## tetragonal Co-Pd-Pt compound Co<sub>2</sub>PdPt<sub>2</sub> (space group P4<sub>1</sub>2<sub>1</sub>2)
r2SCAN meta-GGA results
volume: 14 Å³ per atom

## cubic lanthanum aluminum oxide La<sub>3</sub>AlO (space group Pm-3m)
r2SCAN meta-GGA results
volume: 26 Å³ per atom

## SrCaGe (space group Pnma)
HSE06 hybrid DFT results
volume: 31 Å³ per atom
experimental value: volume 30.77 Å³/atom (diffraction)

## hexagonal yttrium platinum arsenide YPtAs (space group P6<sub>3</sub>mc)
r2SCAN meta-GGA results
volume: 20 Å³ per atom

## cubic antiperovskite Mg<sub>3</sub>SbN
r2SCAN+rVV10 results
volume: 16 Å³ per atom

## triclinic sodium iron oxide Na<sub>2</sub>FeO<sub>3</sub> (space group P1)
r2SCAN+U results
volume: 11 Å³ per atom

## rhombohedral MnAgF4 (space group No. 148)
DFT (PBE) results
volume: 16 Å³ per atom

## tetragonal calcium manganese sulfide Ca<sub>4</sub>MnS<sub>5</sub> (space group P4/nmm)
r2SCAN meta-GGA results
volume: 23 Å³ per atom

## tetragonal Gd-Pt-Al compound GdPtAl<sub>3</sub> (space group I4mm)
r2SCAN meta-GGA results
volume: 19 Å³ per atom

## La3RhAu4Zn (space group Amm2)
r2SCAN meta-GGA results
volume: 24 Å³ per atom

## orthorhombic potassium nickel oxide K<sub>2</sub>NiO<sub>3</sub> (space group Cmcm)
r2SCAN+rVV10 results
volume: 17 Å³ per atom

## monoclinic nickel technetium oxide NiTc<sub>2</sub>O<sub>5</sub> (space group Cc)
r2SCAN+U results
volume: 11 Å³ per atom

## trigonal strontium lanthanum bismuth chloride SrLaBiCl<sub>2</sub> (space group P3m1)
r2SCAN meta-GGA results
volume: 32 Å³ per atom

## rhombohedral gallium niobium molybdenum oxide GaNbMoO<sub>7</sub> (space group R3m)
r2SCAN meta-GGA results
volume: 20 Å³ per atom

## cubic IrSeBr (space group F-43m)
r2SCAN+D4 results
volume: 24 Å³ per atom

## monoclinic gallium aluminum nitride GaAl<sub>2</sub>N<sub>3</sub> (space group Cm)
HSE06 hybrid DFT results
volume: 11 Å³ per atom